Computed values

| Crystal | Symmetry | Case | Theory | Remark | Result | experimental value |
|---|---|---|---|---|---|---|
| ordered Rb0.5Na2.5Bi | Immm, #71 | - | r²SCAN+rVV10 | - | cell volume per atom 38.4 Å³/atom | - |
| Hf6InN | R-3 | - | r2SCAN | - | cell volume per atom 19.6 Å³/atom | - |
| CeBi3Se6 | P21/m, #11 | - | r²SCAN+rVV10 | - | cell volume per atom 27.6 Å³/atom | - |
| strontium orthoborate | R-3c, #167 | - | r²SCAN+U, at the ground state's structure | - | estimated depth of the Eu²⁺ 5d level below the conduction band minimum 0.51 eV | - |
| NpSe3 | P21/m, #11 | - | r²SCAN+rVV10 | - | density ρ 7.26 g/cm³; signed distance to the hull of all other phases (positive above) 14 meV atom⁻¹; cohesive energy Ec 4.49 eV per atom; density of states at the Fermi energy 0.10 per eV per atom | - |
| MnNb2Te6 | C2/m, #12 | - | r²SCAN+rVV10 | - | elongation of the equilibrium crystal habit 1.02; degree of flatness of the equilibrium particle shape 2.36; percentage of total facet area from the dominant form in the equilibrium morphology 47 %; area-weighted mean surface energy from the Wulff construction 0.41 J m-2; E_form (5 nm NP) -0.378 eV per atom; ECS sphericity 0.81 | - |
| NiIr3 | I4/mmm | - | r²SCAN+rVV10 | - | bulk elastic modulus 341 GPa | - |
| TlCuZrTe3 | Cmcm, #63 | - | r2SCAN | - | rigidity modulus 16 GPa; modulus of elasticity in tension 42 GPa | - |
| Na4TeO5 | P-1 | neutral O vacancy | r2SCAN | - | ΔM_tot per vacancy 0.00 μB | - |
| thallium antimony ditelluride | R-3m, #166 | - | r²SCANh | - | cell volume per atom 34.1 Å³/atom | volume 32.93 Å³/atom (diffraction) |
| Zr2Ir | I4/mcm, #140 | - | r2SCAN | - | relative area of the {001} form in the equilibrium morphology 4 % | - |
| zinc-blende CdS | F-43m | neutral S vacancy | r2SCAN | - | ΔM_tot per vacancy 0.00 μB | - |
| (10-11)-oriented SrIn3 surface | P63/mmc, #194 | - | r2SCAN | - | specific surface energy 0.58 J m-2 | - |
| (0001)-oriented MgZr2 surface | R-3m, #166 | - | r2SCAN | on the Zr side of (0001), with the saddle 0.68 eV below the gas | ΔE‡_diss from H2O(g) (r²SCAN) 0.00 eV | - |
| (2 1 1)-oriented Nb6OsPt surface | Pm-3, #200 | - | r2SCAN | - | specific surface energy 2.78 J m-2 | - |
| (1 1 2)-oriented SrPd2As2 surface | I4/mmm, #139 | - | r²SCAN+rVV10 | - | work function 3.95 eV | - |
| BiScO4 | C2/c, #15 | - | HSE06 | - | E_form -1.91 eV per atom | - |
| V3B2 | P4/mbm, #127 | pH: 7 | a Pourbaix diagram (r²SCAN, with tabulated energies of ions and oxides) | - | energy above the Pourbaix hull at pH = 7 and E = 1.23 V 6.49 eV per atom; fraction of non-O, non-H atoms dissolved or released as gas at pH 7 and 1.23 V 100 %; volume of O-bearing solid corrosion products normalized to the volume of material consumed (pH 7, 1.23 V) 0.0 | - |
| Hf2TiO6 | P42/mnm | - | r²SCAN+rVV10 | - | rigidity modulus 111 GPa; modulus of elasticity in tension 288 GPa | - |
| (2 1 0)-oriented ε-cobalt monosilicide surface | - | no spin | r2SCAN | - | specific surface energy 2.25 J m-2 | - |
| (3 3 1)-oriented L21 Cu2ZrIn surface | - | - | r2SCAN | - | work function 4.44 eV | - |
| chalcopyrite magnesium silicon diphosphide | - | - | r²SCAN+rVV10 | - | net magnetization 0.00 μB per atom | - |
| HfFe6Ge4Si2 | P6/mmm, #191 | - | r2SCAN | - | cell volume per atom 13.3 Å³/atom | - |
| K4ZnAs2 | R-3m, #166 | - | HSE06+D3 | - | cell volume per atom 34.2 Å³/atom | volume 36.67 Å³/atom (293 K, diffraction) |